Within PBEsol, tetragonal BaTiO3 [P4mm] (P = 2 GPa) is found to have a frequency of the lowest Γ-point optical mode (negative values denote imaginary frequencies) of -95.33 cm⁻¹, a one-third of the trace of the high-frequency dielectric tensor of 6.392, a long-wavelength index of refraction (isotropic average) of 2.528 and a refractive index difference ne − no of -0.102. Experimentally, BaTiO3 (P4mm) at ambient pressure has an electronic permittivity of 5.76 (square of refractive index) and a refractive index of 2.39 (single crystal, wavelength not explicitly stated). Experimentally, BaTiO3 (tetragonal, P4mm) at ambient pressure has a size of the birefringence of 0.055 (single crystal, 298 K, negative, n_c - n_a = -0.055).
Within PW91, tetragonal Be12Ti is found to have a DOS near EF (about ±0.4 eV) of 0.219 states/eV per atom.
Within PBEsol, chalcopyrite BeSiN2 (+0.8% [001] uniaxial strain) is found to have a mean atomic volume of 8.4 Å³ per atom. Experiment gives unstrained BeSiN2 (Pna21) a volume of 8.36 Å³/atom (diffraction).
Within r2SCAN, soda niter (NaNO3) (remark: doubtful) is found to have an orientationally averaged effective hole mass (harmonic average) of 6.783 m0.
HgPb2TeO6 [Fm-3m] was studied in HSE06, where its theoretical minimum vertical band gap equals 1.339 eV.
Pr2NiTiO6 [Fm-3m] was studied in PBEsol, where its volumetric mass density equals 7.147 g/cm³, its mean nearest-neighbour (NN) spacing equals 2.069 Å, its a-axis length equals 7.664 Å and its avg. NN distance at the Ni site (6 neighbors) equals 1.925 Å.
Within TPSS, ordered Si0.5Sn0.5 [P6_3mc] ((0001)-plane biaxial strain: +0.5%) is found to have a mean atomic volume of 28.0 Å³ per atom.
Within MACE-MPA-0 (machine-learned potential), Ba3TaTi2O9 [P4/mmm] (+2% [110] uniaxial strain) is found to have a mean atomic volume of 13.8 Å³ per atom.
Fe3PtNi3 [R3m] ((0001) biaxial strain, ε∥ = +2.4%, ε⊥ = 0) was studied in PBE, where its total magnetic moment per atom equals 1.50 μ_B/atom.
Within PBEsol, ordered Ga0.5Sc0.5N [P3m1] is found to have a mean atomic volume of 12.8 Å³ per atom.
Within MACE-MPA-0 (machine-learned potential), VAlO3 [R32] (+1% biaxial strain in the (0001) plane) is found to have an E_strained − E_unstrained of 2.334 meV atom⁻¹ and an average in-plane stress (σxx + σyy)/2 (tensile > 0) of 3.854 GPa.
Hf4TaN5 [I4/mmm] was studied in PBE, where its formation energy from the elements equals -1.57 eV per atom.
Within PBEsol, Pd5GaAs [P4/mmm] is found to have an a-axis length of 3.933 Å, a cell parameter along the c axis of 6.837 Å, a volumetric mass density of 10.63 g/cm³, a mean nearest-neighbour (NN) spacing of 2.554 Å, a smallest first-neighbour distance of gallium of 2.739 Å and a maximum first-shell Ga–neighbour separation r_max of 2.781 Å. When it is measured, a = 3.949, c = 6.876 Å (tetragonal).
ZrVN2 [P-3m1] was studied in RPBE (remark: doubtful), where its mean atomic volume equals 11.0 Å³ per atom.
KNi2In9 [P6/mmm] ((11-20)-plane biaxial strain: -1%) was studied in PET-OMat-S (machine-learned potential), where its mean atomic volume equals 24.7 Å³ per atom. In the lab, unstrained KNi2In9 (P6/mmm) shows a volume of 23.64 Å³/atom (293 K, diffraction).
Within PET-OMat-S (machine-learned potential), ZnTi2P2Cl2 [Cm] is found to have a B0 of 40 GPa.